{"compound": "rhombohedral tantalum disulfide", "space_group": "R3̄m, no. 166", "system": "(0001)-plane biaxial strain: -2.4%", "method": "LDA", "remark": "without LO-TO splitting", "ω_max(Γ) [cm-1]": 396, "lab value": "unstrained TaS2 (2H, P63/mmc): highest zone-centre phonon = 404 cm⁻¹ (single crystal, 300 K, Raman spectroscopy)"}
{"compound": "tetragonal InRh₂Fe", "space_group": "P4/mmm, no. 123", "method": "HSE06", "total magnetic moment per atom [μB/atom]": 1.28}
{"compound": "Ga2PN", "space_group": "P4/mmm", "method": "MACE-MPA-0 (machine-learned potential)", "remark": "doubtful: the cell and its end members may not have kept one structure", "excess enthalpy over a mechanical mixture of Fm3̄m GaN and Fm3̄m GaP [meV/atom]": 272.3}
{"compound": "cubic Ag₇Pd", "space_group": "Fm3̄m, no. 225", "method": "r2SCAN", "mean atomic volume [Å^3/atom]": 16.9}
{"compound": "hexagonal Pd₂Hf", "space_group": "P6/mmm, no. 191", "method": "PBEsol", "density of states within about 0.2 eV of the Fermi energy [states/eV per atom]": 0.806, "avg. Fermi velocity v_F [10⁵ m/s]": 5.253}
{"compound": "Hf2V3Pt", "space_group": "R-3m", "system": "-1.5% uniaxial strain along [0001]", "method": "PET-OMAD-S (machine-learned potential)", "remark": "without LO-TO splitting", "ω_max(Γ) [cm-1]": 329}
{"compound": "GeSeTe", "space_group": "C2/m", "method": "r2SCAN+rVV10", "avg. NN distance at the Ge site (6 neighbors) [Å]": 2.789}
{"compound": "AgF2H", "space_group": "P63/mmc", "system": "+1.5% shear strain between [1-100] and [0001]", "method": "r2SCAN", "calculated energy gap [eV]": 2.01}
{"compound": "SiWCN", "space_group": "P3m1", "method": "PET-OMat-S (machine-learned potential)", "bulk modulus K [GPa]": 239}
{"compound": "trigonal Pd₃Mg₂Sb", "space_group": "P3̄m1, no. 164", "method": "PET-MAD-S 1.6 (machine-learned potential)", "softest optical mode frequency at q = 0 (negative if unstable) [cm-1]": 72.73}
{"compound": "trigonal Pt₂NbS₃Se₃", "space_group": "P3m1, no. 156", "method": "vdW-DF", "heat of formation [eV atom⁻¹]": -0.61}
{"compound": "Na2Sb2STe2Se", "space_group": "P1", "method": "DD-RSH-CAM", "calculated E_g^dir [eV]": 1.156}
{"compound": "rhombohedral AlSc₂YN₄", "space_group": "R3m, no. 160", "method": "PBEsol", "bulk modulus K [GPa]": 205}
{"compound": "monoclinic CdAg₂SiSeTe₃", "space_group": "Cm, no. 8", "method": "LDA", "mean atomic volume [Å^3/atom]": 28.6}
{"compound": "cubic MoCs₂Br₆", "space_group": "Fm3̄m, no. 225", "method": "SCAN", "density of states within about 0.2 eV of the Fermi energy [states/eV per atom]": 0.706, "spin polarization near the Fermi level [%]": 100, "largest local magnetic moment (spin contribution) [μ_B]": 1.812}
{"compound": "SrCaS2O8", "space_group": "P-3m1", "method": "r2SCAN", "CBM effective mass [m₀]": 0.70}
{"compound": "orthorhombic GaInSc₂LuN₅", "space_group": "Imm2, no. 44", "method": "r2SCAN", "heat of formation [eV atom⁻¹]": -1.25}
{"compound": "Sr2Pd2Ag", "space_group": "Immm", "method": "r2SCAN", "largest Ag–ligand distance in the first coordination shell [Å]": 2.781}
{"compound": "CaAuSi3", "space_group": "I4mm", "method": "rev-vdW-DF2", "mean atomic volume [Å^3/atom]": 18.6}
{"compound": "tetragonal Al₂CuRu₃", "space_group": "P4/mmm, no. 123", "method": "PBEsol", "elastic stiffness constant C33 [GPa]": 306.6, "elastic stiffness constant C44 [GPa]": 154.8, "direction-averaged ω_p [eV]": 6.055, "in-plane Drude plasma frequency [eV]": 6.550, "Drude ħω_p (c-axis component) [eV]": 4.917, "(ρλ)_avg over directions [10⁻¹⁶ Ω m²]": 6.030}
{"compound": "fluorite-type nickel disilicide", "system": "+1% [110] uniaxial strain", "method": "vdW-DF2", "mean atomic volume [Å^3/atom]": 14.8, "lab value": "unstrained NiSi2 (Fm-3m): volume = 13.17 Å³/atom (diffraction)"}
{"compound": "MnP-type platinum monogermanide", "space_group": "Pnma, no. 62", "system": "biaxially strained by +1.5% in the (100) plane, cell otherwise fixed", "method": "HSE12s+SOC", "calculated energy gap [eV]": 0.00, "lab value": "unstrained PtGe (Pnma): band gap = 0 eV (a metal, no gap)"}
{"compound": "monoclinic Li₃BrICl", "space_group": "Cc, no. 9", "system": "biaxially strained by +1.5% in the (100) plane, cell otherwise fixed", "method": "r2SCAN", "remark": "without LO-TO splitting", "ω_max(Γ) [cm-1]": 351}
{"compound": "orthorhombic K₂Sr₂AsPO₈", "space_group": "Amm2, no. 38", "system": "lattice parameters set to Sr₂Ag₂AsPO₈ values", "method": "PBEsol", "softest optical mode frequency at q = 0 (negative if unstable) [cm-1]": -81.46, "⟨ε_∞⟩": 2.921, "mean long-wavelength refractive index": 1.709}
{"compound": "monoclinic seleninyl fluoride", "space_group": "P2₁/m, no. 11", "method": "PBEsol+D3", "remark": "doubtful: it relaxed to a cell whose proportions differ from the given one's by over 8%; without LO-TO splitting", "ω_max(Γ) [cm-1]": 931}
{"compound": "hexagonal Cu₆Ge₂S", "space_group": "P6̄2m, no. 189", "method": "WC", "remark": "doubtful: it relaxed to a cell whose proportions differ from the given one's by over 8%", "calculated energy gap [eV]": 0.00}
{"compound": "monoclinic BeMg₂Te₃", "space_group": "Cc, no. 9", "method": "r2SCAN-L", "heat of formation [eV atom⁻¹]": -0.79}
{"compound": "cubic Ru₂ZrSi", "space_group": "Fm3̄m, no. 225", "method": "PET-MAD-S 1.6 (machine-learned potential)", "mean atomic volume [Å^3/atom]": 14.6}
{"compound": "monoclinic AlAg₂", "space_group": "P2₁/m, no. 11", "method": "r2SCAN", "remark": "without LO-TO splitting", "ω_max(Γ) [cm-1]": 265}
{"compound": "monoclinic Sc₃YO₈", "space_group": "Cm, no. 8", "system": "(010)-plane biaxial strain: +0.8%", "method": "PBEsol", "remark": "without LO-TO splitting", "ω_max(Γ) [cm-1]": 927}
{"compound": "L12 InAg₃", "method": "WC", "mean atomic volume [Å^3/atom]": 18.1, "lab value": "volume = 17.79 Å³/atom (diffraction)"}
{"compound": "tetragonal Mg₂NaCsAs₂", "space_group": "P4mm, no. 99", "method": "PBE0", "calculated E_g^dir [eV]": 2.093, "G_Hill [GPa]": 11.74, "Hill Young's modulus E_H [GPa]": 29.71, "elastic stiffness constant C11 [GPa]": 64.93, "elastic stiffness constant C12 [GPa]": 2.96, "elastic stiffness constant C13 [GPa]": 10.64}